optB88-vdW predicts that tetragonal LaAuGa$_{6}$ [P4/mmm, No. 123] (remark: doubtful: it includes the strain energy of another functional's geometry) has a ΔH$_{f}$ of -0.4 eV atom⁻¹. DFT (PBEsol) gives orthorhombic Zr$_{3}$Ti$_{3}$Ta$_{2}$N$_{2}$ [Fmmm, No. 69] a ΔH$_{f}$ of -0.7 eV atom⁻¹. RPA@r2SCAN gives rhombohedral CClN [R3m, No. 160] a ΔH$_{f}$ of 0.4 eV atom⁻¹. rSCAN gives a sheet of In3Ga3Se4Te2 (remark: doubtful: it includes the strain energy of another functional's geometry) a ΔH$_{f}$ of -0.6 eV atom⁻¹. MACE-MPA-0+D3(BJ) (machine-learned potential) predicts that In2Se3S2 [Cm] has a ΔH$_{f}$ of -0.3 eV atom⁻¹. HSE06 hybrid DFT gives cubic Ca$_{6}$In$_{2}$O [Fm$\bar{3}$m, No. 225] a ΔH$_{f}$ of -0.9 eV atom⁻¹. r2SCAN meta-GGA predicts that tetragonal Zn$_{2}$Cd$_{2}$S$_{2}$TeSe [P4/mmm, No. 123] has a ΔH$_{f}$ of -0.4 eV atom⁻¹. r2SCAN meta-GGA predicts that tetragonal Na$_{2}$MgSiS$_{4}$ [I$\bar{4}$2m, No. 121] has a ΔH$_{f}$ of -1.3 eV atom⁻¹. DFT-LDA predicts that orthorhombic SiSe [Cmc2$_{1}$, No. 36] has a ΔH$_{f}$ of -0.2 eV atom⁻¹. PET-OMAD-S (machine-learned potential) predicts that ZnGa2SeTe3 [P1] (P1 order with 42% unlike pairs) has a ΔH$_{f}$ of -0.4 eV atom⁻¹. r2SCAN meta-GGA predicts that orthorhombic Cs$_{3}$NbSe$_{2}$Te$_{2}$ [Fmm2, No. 42] has a ΔH$_{f}$ of -1.2 eV atom⁻¹. HSE06 hybrid DFT predicts that tetragonal Pb$_{4}$CdTe$_{5}$ [I4/mmm, No. 139] has a ΔH$_{f}$ of -0.4 eV atom⁻¹. r2SCAN meta-GGA gives orthorhombic TiAg [Imma, No. 74] a ΔH$_{f}$ of 0.1 eV atom⁻¹. When TiAg (P4/nmm) is measured, the formation enthalpy is -3.199 kJ/mol, or -0.01658 eV/atom (powder, direct synthesis calorimetry). optB88-vdW gives trigonal Pd$_{3}$Nb$_{2}$S$_{8}$ [P$\bar{3}$m1, No. 164] (remark: doubtful: it includes the strain energy of another functional's geometry) a ΔH$_{f}$ of -0.8 eV atom⁻¹. rev-vdW-DF2 predicts that tetragonal InAlS$_{2}$ [I$\bar{4}$2d, No. 122] has a ΔH$_{f}$ of -0.9 eV atom⁻¹. LAK predicts that rhombohedral HgBe$_{3}$S$_{3}$Te [R3m, No. 160] (remark: doubtful: it includes the strain energy of another functional's geometry) has a ΔH$_{f}$ of -0.8 eV atom⁻¹. r2SCAN meta-GGA gives monoclinic Sn$_{3}$Sc$_{2}$Se$_{3}$Te$_{3}$ [C2/m, No. 12] a ΔH$_{f}$ of -0.8 eV atom⁻¹. r2SCAN meta-GGA gives tetragonal MgCdRh$_{8}$Zn$_{4}$Sn$_{2}$ [I4/mmm, No. 139] a ΔH$_{f}$ of -0.5 eV atom⁻¹. RPA@r2SCAN predicts that monoclinic Zr$_{2}$Ta$_{2}$NbCo [C2/m, No. 12] has a ΔH$_{f}$ of -0.1 eV atom⁻¹. DFT (PBEsol) gives monoclinic Pb$_{2}$SiS$_{4}$ [P2$_{1}$/m, No. 11] a ΔH$_{f}$ of -0.6 eV atom⁻¹. PET-OMat-S (machine-learned potential) gives trigonal Tl$_{2}$LiMnH$_{6}$ [P$\bar{3}$m1, No. 164] (remark: doubtful: it relaxed to a cell whose proportions differ from the given one's by over 8%) a ΔH$_{f}$ of 0.0 eV atom⁻¹. AM05 predicts that orthorhombic LaTiNO$_{2}$ [Pmma, No. 51] (remark: doubtful: it includes the strain energy of another functional's geometry) has a ΔH$_{f}$ of -2.7 eV atom⁻¹. HSE06 hybrid DFT gives Cs3Au2I [C2/m] (C2/m order) a ΔH$_{f}$ of -0.8 eV atom⁻¹. LAK predicts that trigonal Ag$_{2}$PdSn [P3m1, No. 156] (remark: doubtful: it includes the strain energy of another functional's geometry) has a ΔH$_{f}$ of 0.1 eV atom⁻¹. HSE06 hybrid DFT predicts that trigonal PbHgZn$_{2}$Te$_{4}$ [P3m1, No. 156] has a ΔH$_{f}$ of -0.4 eV atom⁻¹. DFT (PBEsol) gives SnGe3 [P3m1] a ΔH$_{f}$ of 0.1 eV atom⁻¹. vdW-DF3-opt1 gives monoclinic BiIn$_{2}$SbTe$_{6}$ [Cm, No. 8] (remark: doubtful: it includes the strain energy of another functional's geometry) a ΔH$_{f}$ of -0.2 eV atom⁻¹. vdW-DF predicts that rhombohedral Ge$_{3}$Te$_{4}$ [R$\bar{3}$m, No. 166] (remark: doubtful: it includes the strain energy of another functional's geometry) has a ΔH$_{f}$ of 0.0 eV atom⁻¹. PET-OMat-S (machine-learned potential) predicts that Sr2CoAl [R3m] has a ΔH$_{f}$ of 0.0 eV atom⁻¹. rVV10 predicts that monoclinic C$_{18}$H$_{19}$Br$_{2}$FeN$_{6}$O$_{3}$S$_{2}$ [Cc, No. 9] (remark: doubtful: the run may have ended in a false, metastable or unconverged electronic or spin state) has a ΔH$_{f}$ of -0.2 eV atom⁻¹. HSE06 hybrid DFT gives orthorhombic NbIrSi [Pnma, No. 62] a ΔH$_{f}$ of -1.0 eV atom⁻¹. HSE06 hybrid DFT gives monoclinic MgTiS$_{3}$ [C2/c, No. 15] (remark: doubtful: it includes the strain energy of another functional's geometry) a ΔH$_{f}$ of -1.3 eV atom⁻¹.